Calculated properties

Formula, Space group, Case, Theory, Remark, Result, observed
Pt6Zn2N, Fm-3m, -, PBEsol, -, energy of formation 0.03 eV per atom, -
trigonal SiGe4C, P3m1, pressurized to 4.5 GPa, PBEsol, without LO-TO splitting, top optical phonon 657 cm⁻¹, -
BSi2P, I-42d, on the lattice of BSi2As, LAK, -, computed band gap 1.04 eV, -
monoclinic Cs2RbTlF4, P2/m, -, SCAN, -, computed smallest direct gap 4.694 eV, -
trigonal ordered In0.5Sc1.5NAs, P3m1, -, HSE06, doubtful, computed band gap 0.21 eV, -
3R-gallium(II) selenide, -, -, r2SCAN+D3(BJ), -, density 5.039 g/cm³; mean distance to the nearest neighbour 2.443 Å; lattice constant a 3.755 Å; lattice constant c 24.08 Å; shortest distance from Ga to another atom 2.429 Å, "a = 3.74, c = 23.86 Å (hexagonal, c = 23.86 polytype); GaSe (hexagonal, P63/mmc): density = 5.03 g/cm³"
BeZnSi2Sb3P, P1, -, HSE06, -, computed band gap 1.21 eV, -
tetragonal VRu2Zn, P4/mmm, -, SCAN+rVV10, -, energy of formation -0.33 eV per atom, -
Pb3MoO6, R-3, on the lattice of Ca3MoO6, HSE06, without LO-TO splitting, top optical phonon 805 cm⁻¹, -
ZnCdSn2P2As2, C2, +1% uniaxial strain along [001], PBEsol, without LO-TO splitting, top optical phonon 321 cm⁻¹, -
CuAu-ordered CuInTe2, P-4m2, -, r²SCAN, -, volume 30.4 Å³ per atom, CuInTe2 (I-42d): volume = 29.33 Å³/atom (diffraction)
tetragonal ScB2C2, I4/mcm, -, PBEsol, -, bulk modulus 191 GPa, -